First-principles data

compound  symmetry  case  theory  remark  E$_{form}$ [eV/atom]  experimental value
Hf$_2$ZrSe$_6$  C2/m, #12  -  vdW-DF-cx  doubtful: it includes the strain energy of another functional's geometry  -1.35  -
In$_3$PSb$_2$  Imm2, #44  -  PBEsol  -  -0.11  -
CsCl-type HfRu  -  -  LDA  doubtful: it includes the strain energy of another functional's geometry  -0.76  formation enthalpy = -183.6 kJ/mol (calorimetry)
Sn2S3Se  Cm  sheet, 1 layer  MACE-MPA-0+D3(BJ) (machine-learned potential)  -  -0.42  -
NbCoSn  F$\bar{4}$3m, #216  -  PBEsol  -  -0.39  -
H$_2$YGaO$_4$  Pm, #6  -  PBE  -  -2.03  -
BaSrLa$_2$Cu$_2$B$_2$O$_{10}$  P4, #75  -  PBEsol  -  -2.58  -
ZrTiSi2  Pmc21  -  PBEsol  -  -0.90  -
Nb$_2$W$_2$S$_5$Se$_3$  P3m1, #156  -  LDA  doubtful: it includes the strain energy of another functional's geometry  -0.94  -
Al3As2Sb  Imm2  -  PW91  doubtful: it includes the strain energy of another functional's geometry  -0.40  -
GeSc$_2$Se$_2$Te$_2$  Imm2, #44  -  LDA  doubtful: it includes the strain energy of another functional's geometry  -0.99  -
CdZrCSe  P3m1, #156  -  MACE-MPA-0 (machine-learned potential)  -  0.11  -
Mo2WSn6  C222  -  PBE  -  0.30  -
SnSiGeN$_4$  P2$_1$/m, #11  -  MACE-MPA-0+D3(BJ) (machine-learned potential)  -  -0.42  -
TaWMo$_2$Si$_8$  Pmmm, #47  -  revTPSS  -  -0.59  -
SnGeO$_4$  C2, #5  -  SevenNet-0 (machine-learned potential)  -  -1.50  -
Ge4S2SeTe  Pm  -  LDA  -  -0.23  -
niobium molybdenum rhenium sulfide (NbMo2ReS8)  Pmm2, No. 25  -  PET-MAD-S 1.6 (machine-learned potential)  doubtful: it includes the strain energy of another functional's geometry  -0.92  -
GeSiO$_4$  I4$_1$md, #109  -  PBEsol+D3(BJ)  doubtful: it includes the strain energy of another functional's geometry  -2.27  -
Al$_2$PAs  R3m, #160  -  PBE+D3  doubtful: it includes the strain energy of another functional's geometry  -0.55  -
Al3InN4  C2/m  -  PBEsol  -  -1.03  -
thenardite (Na$_2$SO$_4$)  -  -  PBE  -  -1.78  formation enthalpy = -1387.1 kJ/mol, or -2.0537 eV/atom (orthorhombic, 298 K)
CoNiCd$_2$Sb$_8$  P$\bar{1}$, #2  -  PBEsol  doubtful: it includes the strain energy of another functional's geometry  0.00  -
In$_3$NPAs  P3m1, #156  -  PBEsol  -  0.04  -
LiSn  P2/m, #10  -  PBE  -  -0.34  LiSn (ζ): formation enthalpy = -70.2 kJ/mol
SnHfO$_3$  R$\bar{3}$, #148  2D sheet, 1 layer  SevenNet-l3i5 (machine-learned potential)  doubtful: it includes the strain energy of another functional's geometry  -2.59  -
GaAl$_3$PSb$_3$  Pm, #6  -  PBEsol  -  -0.17  -
Sn$_2$PbSeTe$_2$  P3m1, #156  -  PET-OMat-S (machine-learned potential)  -  -0.38  -
Al2NP  R3m  -  r2SCAN  doubtful: it includes the strain energy of another functional's geometry  -0.83  -
tetragonal scheelite BiVO$_4$  -  -  PBEsol  -  -2.05  -
HfZrN$_2$  P$\bar{6}$m2, #187  -  PBEsol  -  -1.94  -
GeLu2TiO6  R3  -  LDA  -  -3.32  -